DFT results

## PdSn2 [Pnnm]
MACE-MPA-0 (machine-learned potential) results
lowest zone-center optical phonon frequency (negative if imaginary): 42.18 cm^-1

## Al3In2N7Sc2 [R3m]
HSE06 results
remark: doubtful: it includes the strain energy of another functional's geometry
formation enthalpy: -0.97 eV atom⁻¹

## B2 CoGa
r2SCAN results
mean density of states in a window of roughly ±0.2 eV centred on EF: 0.628 states/eV per atom
⟨vF⟩: 2.626 10⁵ m/s
direction-averaged ωp: 4.080 eV
ρ0λ averaged over transport directions: 15.70 10⁻¹⁶ Ω m²

## AgAuBa2Sb2 [Pc], +0.5% uniaxial strain along [100]
r2SCAN results
volume: 31.8 Å^3/atom

## 3R-AgGaO2, -3% biaxial strain in the (0001) plane, other dimensions held
PBEsol results
theoretical Eg (direct): 1.930 eV
measured: unstrained AgGaO2 (β, Pna21): band gap 2.1 eV

## IrRh3Cu [Cm]
PBEsol results
mean density of states in a window of roughly ±0.4 eV centred on EF: 1.147 states/eV per atom
Hill-averaged shear modulus GH: 142.2 GPa
aggregate Young's modulus Y (VRH): 365.8 GPa
max. Γ phonon freq. (computed cell): 230.7 cm^-1
Hill-averaged Poisson ratio: 0.286
polycrystalline longitudinal sound velocity: 5.789 km/s

## AsMg2PSr [P-3m1], 2 + 2 superlattice
PBEsol results
directional harmonic mean hole mass ⟨1/mh*⟩⁻¹: 0.311 mₑ
Hill-averaged shear modulus GH: 39.96 GPa
aggregate Young's modulus Y (VRH): 96.25 GPa
C11: 108.0 GPa
C12: 33.03 GPa
C13: 28.13 GPa

## HfMoTaW [Pmmm]
PBEsol results
formation enthalpy: 0.00 eV atom⁻¹

## Ag2Br2Cl4InLi [P1]
r2SCAN results
remark: without LO-TO splitting
highest phonon wavenumber at q = 0 (without LO–TO splitting): 256 cm^-1

## BNi2 [I4/mcm], +2% biaxial strain in the (001) plane, other dimensions held
PBEsol results
mean density of states in a window of roughly ±0.2 eV centred on EF: 0.661 states/eV per atom
ΔE vs. the undeformed cell: 13.74 meV per atom
mean biaxial stress (tension positive): 12.20 GPa

## O4SnW [Pnna], +0.75% biaxial strain in the (100) plane
HSE06 results
ΔE vs. the undeformed cell: 0.851 meV per atom
mean biaxial stress (tension positive): 1.338 GPa

## Co2Fe3 [C2/m], +2.4% biaxial strain in the (001) plane
PET-OMat-S (machine-learned potential) results
lowest zone-center optical phonon frequency (negative if imaginary): 144.1 cm^-1

## PbB2ZrS5O [P1]
PBEsol results
formation enthalpy: -1.01 eV atom⁻¹

## ordered CdSiAs0.5P1.5 [C2]
PBEsol results
remark: without LO-TO splitting
highest phonon wavenumber at q = 0 (without LO–TO splitting): 473 cm^-1

## Hf2PdPt [P4/mmm]
PBEsol results
incompressibility: 182 GPa

## fluorite-type Cl2Sr [Fm-3m]
PET-MAD-S 1.6 (machine-learned potential) results
isotropic average of the lattice thermal conductivity tensor at 300 K: 2.627 W m⁻¹ K⁻¹
average lattice thermal conductivity of the isotopically pure crystal at 300 K: 2.644 W m⁻¹ K⁻¹
measured: thermal conductivity 2.3 W/(m K) (300 K)